Simulation summary

compound & space group & case & method & remark & result & experimental value \\
\hline
TaPd6Al & P4/mmm & - & PET-OMat-S (machine-learned potential) & - & ΔE$_{f}$ -0.60 eV/atom & - \\
Ba$_{2}$HfZrO$_{6}$ & Fm-3m & ε$_{biax}$ = -1% in the (001) plane & BEEF-vdW & - & ΔE vs. the undeformed cell 3.468 meV atom⁻¹; average in-plane stress (σ$_{xx}$ + σ$_{yy}$)/2 (tensile > 0) -3.521 GPa & - \\
SnPbGe$_{4}$ & Imm2 & - & vdW-DF-cx & - & ΔE$_{f}$ 0.13 eV/atom & - \\
MoPt2Se4Te2 & P-3m1 & - & r2SCAN+rVV10 & - & lowest optical phonon frequency at Γ (imaginary shown as negative) 27.88 cm⁻¹ & - \\
SrAl$_{2}$S$_{4}$ & I422 & - & PBEsol+D3(BJ) & - & lowest optical phonon frequency at Γ (imaginary shown as negative) 53.66 cm⁻¹ & - \\
Mg$_{3}$Y$_{2}$La & P4/mmm & at the lattice parameters of Mg$_{3}$Y$_{2}$Sc & GGA-PBEsol & without LO-TO splitting & top zone-centre optical mode 249 cm⁻¹ & - \\
Lu$_{4}$PAsBiSb & P2/m & - & MACE-MPA-0 (machine-learned potential) & - & mean atomic volume 25.3 Å^3/atom & - \\
Zr$_{2}$PtH$_{2}$ & I4/mmm & - & GGA-PBEsol & - & ρ$_{0λ}$ within the basal plane 7.756 10⁻¹⁶ Ω m²; ρλ along the c-axis 9.699 10⁻¹⁶ Ω m²; Poisson's ratio from the Hill-averaged bulk and shear moduli 0.392; longitudinal sound speed in the polycrystalline material 4.567 km s⁻¹; polycrystalline transverse sound velocity 1.923 km s⁻¹; elastic Debye temperature θ$_{D}$ 277.8 K & - \\
MoPAs & Cmc21 & -2.25% biaxial strain in the (001) plane & HSE & - & calculated energy gap 0.00 eV & - \\
LaMn$_{2}$AlGaC & P4mm & - & GGA-PBEsol & - & calculated energy gap 0.00 eV & - \\
MgBr2 & R-3m & - & optPBE-vdW & - & mean atomic volume 27.6 Å^3/atom & - \\
Na$_{2}$AsH & I4mm & - & PET-OMAD-S (machine-learned potential) & - & ΔE$_{f}$ -0.32 eV/atom & - \\
Zn$_{2}$Ni$_{3}$Si & R-3m & - & GGA-PBEsol & without LO-TO splitting & top zone-centre optical mode 517 cm⁻¹ & - \\
L12 Pd$_{3}$Sn & Pm-3m & ε$_{biax}$ = +1.5% in the (111) plane & r²SCAN & - & mean atomic volume 16.3 Å^3/atom & unstrained Pd3Sn (Pm-3m): volume = 15.61 Å³/atom (diffraction) \\
Sr$_{2}$Ru$_{4}$Si$_{3}$Ge & Amm2 & under 7.5 GPa & HSE & - & calculated energy gap 0.00 eV & - \\
2H-WSe$_{2}$ & - & - & PET-OMat-S+D3(BJ) (machine-learned potential) & - & average lattice thermal conductivity at 300 K 34.49 W m⁻¹ K⁻¹; lattice contribution to the thermal conductivity normal to the c axis at 300 K 50.42 W m⁻¹ K⁻¹; κ$_{L}$,c(300 K) 2.612 W m⁻¹ K⁻¹; orientation-averaged phonon thermal conductivity at 300 K for isotopically pure material 37.64 W m⁻¹ K⁻¹ & thermal conductivity = 2.2 W/(m K) (along c, 295 K, time-domain thermoreflectance), thermal conductivity = 40 W/(m K) (in the basal plane, 295 K, time-domain thermoreflectance) \\